Computed values

| formula | symmetry | case | functional | remark | volume per atom [A^3/atom] | measured |
|---|---|---|---|---|---|---|
| tetragonal LaScTa₂O₈ | I4̄, #82 | - | DFT (PBE) | - | 12.8 | - |
| PtPdSi2 | Pmn21 | +2% uniaxial strain along [010] | DFT (PBE) | - | 15.3 | - |
| monoclinic Si₂GeN₄ | P2₁/m, #11 | (100) in-plane biaxial strain of -2.4% | PET-OMat-S (machine-learned potential) | - | 10.9 | - |
| cubic MgCu₃O₄ | P4̄3m, #215 | under 8 GPa pressure | DFT (PBE) | - | 11.2 | - |
| Mo2SSe3 | P3m1 | +1.5% biaxial strain in the (0001) plane | DFT-LDA | - | 19.1 | - |
| KIn2CSb | P4mm | - | PET-OMat-S (machine-learned potential) | - | 28.7 | - |
| trigonal Mn₂SSe | P3m1, #156 | (101̄0) in-plane biaxial strain of +0.8% | PET-OMat-S (machine-learned potential) | not the ground state | 24.5 | - |
| orthorhombic MnFePdPt | Pmm2, #25 | - | PET-OMat-S (machine-learned potential) | not the ground state | 14.4 | - |
| monoclinic InGaAlSb₃ | Cc, #9 | - | DFT (PBEsol) | - | 30.7 | - |
| AgZr2 | Cmmm | - | DFT (PBE) | - | 21.0 | AgZr2 (I4/mmm): volume = 21.08 Å³/atom (diffraction) |
| monoclinic LiFeP₂O₇ | P2₁, #4 | - | DFT (PBEsol) | - | 11.8 | volume = 11.60 Å³/atom (diffraction) |
| rhombohedral InAlNSb | R3m, #160 | (0001) in-plane biaxial strain of +1% | MACE-MPA-0 (machine-learned potential) | - | 22.3 | - |
| rock-salt BaSe | - | (001) in-plane biaxial strain of +1.5% | PET-OMAD-S (machine-learned potential) | - | 36.2 | unstrained BaSe (Fm-3m): volume = 35.94 Å³/atom (diffraction) |
| monoclinic Hf₃ZrS₆Se₂ | Cm, #8 | (100) in-plane biaxial strain of +2.4% | PBE+D3(BJ) | - | 23.2 | - |
| GaAlO3 | Cm | +2% uniaxial strain along [001] | DFT (PBEsol) | - | 10.1 | - |
| NdCo4C | P6/mmm | - | DFT (PBE) | - | 12.5 | - |
| trigonal Hf₂TaNbN₄ | P3m1, #156 | P3m1-ordered, unlike-pair fraction 10% | DFT (r2SCAN) | - | 11.1 | - |
| monoclinic SiCO₄ | P2₁, #4 | (001) in-plane biaxial strain of +2.4% | DFT (PBEsol) | - | 10.3 | - |
| hexagonal CsInCl₃ | P6₃/mmc, #194 | - | DFT (PBE) | - | 34.4 | - |
| monoclinic MgGeO₃ | C2/m, #12 | (001) in-plane biaxial strain of -2% | rigid-ion Morse (force field) | - | 10.8 | unstrained MgGeO3 (C2/c): volume = 10.88 Å³/atom (293 K, diffraction) |
| monoclinic MoCrO₅S | Pm, #6 | (001) in-plane biaxial strain of -0.5% | DFT-LDA | doubtful: it relaxed to a cell whose proportions differ from the given one's by over 8% | 15.3 | - |
| fcc Cu | - | - | PBE+D3(BJ) | - | 11.3 | volume = 11.49 Å³/atom (180 K, diffraction) |
| ZrRu2N3 | Immm | - | DFT (PBEsol) | - | 10.2 | - |
| tetragonal BaSrZr₂O₆ | P4/mmm, #123 | under 4.5 GPa pressure | DFT (PBEsol) | - | 14.0 | - |